Computed values

| formula | symmetry | system | observed | functional | remark | result |
|---|---|---|---|---|---|---|
| Rb3BAs2 | C2/c | - | volume = 34.62 Å³/atom (diffraction) | r2SCAN+rVV10 | - | mean atomic volume 34 A^3/atom |
| Ti2Ni2Ga | Cmmm | - | - | LDA | - | density of electronic states g(E) within roughly 0.2 eV on either side of the Fermi level 0.938 states/eV per atom |
| FeCo2In4 intermetallic | No. 139 | - | - | PBEsol | doubtful | magnetization M 0.0 μ_B/atom |
| yttrium nickel boride YNiB2 | No. 38 | under uniaxial strain of +2.25% in the [100] direction | - | HSEsol | - | density of electronic states g(E) within roughly 0.2 eV on either side of the Fermi level 0.342 states/eV per atom; Fermi velocity averaged over the Fermi surface 4.019 10⁵ m/s; E_strain 3.870 meV/atom; applied uniaxial stress (σ > 0 for tension) 4.085 GPa |
| LaPdGe2Si | No. 107 | (100) plane strained biaxially by -2% | - | MACE-MPA-0 (machine-learned potential) | without LO-TO splitting | maximum zone-center phonon frequency (no LO-TO splitting) 319 cm^-1 |
| AgMg2BO4 | I-42m | - | - | r2SCAN | - | lowest optical-branch frequency at the BZ center (negative for an imaginary mode) 121.7 cm^-1 |
| Cd3SSe2 | No. 156 | - | - | PBEsol | - | mean atomic volume 27 A^3/atom |
| In2Al3P4As | No. 160 | lattice fixed to that of In2Ga3P4As | - | r2SCAN | - | lowest optical-branch frequency at the BZ center (negative for an imaginary mode) 42.52 cm^-1 |
| ZrVC2 | P63/mmc | - | - | LDA | - | computed bandgap 0.0 eV |
| MoGeSi | No. 15 | - | - | PBEsol+DMFT | - | computed bandgap 0.0 eV |
| TiZr2MoN4 | P3m1 | on the lattice of TiNb2MoN4 | - | HSE06 | - | density of electronic states g(E) within roughly 0.2 eV on either side of the Fermi level 0.179 states/eV per atom; degree of spin polarisation around E_F -16.91 %; largest local magnetic moment (spin contribution) 0.473 μ_B |
| AgSc2AsSe2 | No. 119 | - | - | LDA | - | conduction-band effective mass 1.05 m_e |